Computed values

[r²SCAN+U] BeFe2O4 (Pnma), (121) surface: ionization potential (IP) = 6.52 eV
[HSE06 hybrid DFT] InSb (remark: without spin-orbit coupling): calculated band gap = 0.29 eV [observed: band gap 0.16 eV]
[r2SCAN meta-GGA] ZrTaSb (I4/mmm), (001) surface: electron work function = 3.19 eV
[r2SCAN meta-GGA] W7Ti(112) surface (P4/mmm): electron work function = 4.81 eV
[r2SCAN meta-GGA] ZnSiAsP(013) surface (I2_12_12_1): specific surface energy = 0.94 J/m2
[r2SCAN meta-GGA] W7V (P4/mmm): mass density = 17.86 g/cm³, formation energy with respect to competing phases = -5 meV/atom, cohesive energy (E_coh) = 7.62 eV atom⁻¹, density of states at the Fermi energy = 0.36 per eV per atom
[r2SCAN meta-GGA] V2TiC2 (R-3m): highest Γ-point phonon frequency without LO–TO splitting = 672 cm⁻¹, lowest optical phonon frequency = 158 cm⁻¹, r.m.s. frequency √⟨ω²⟩ of the vibrational modes = 439 cm⁻¹
[r2SCAN meta-GGA] Y4HfN5 (I4/m): magnetic moment = 0.00 μB/atom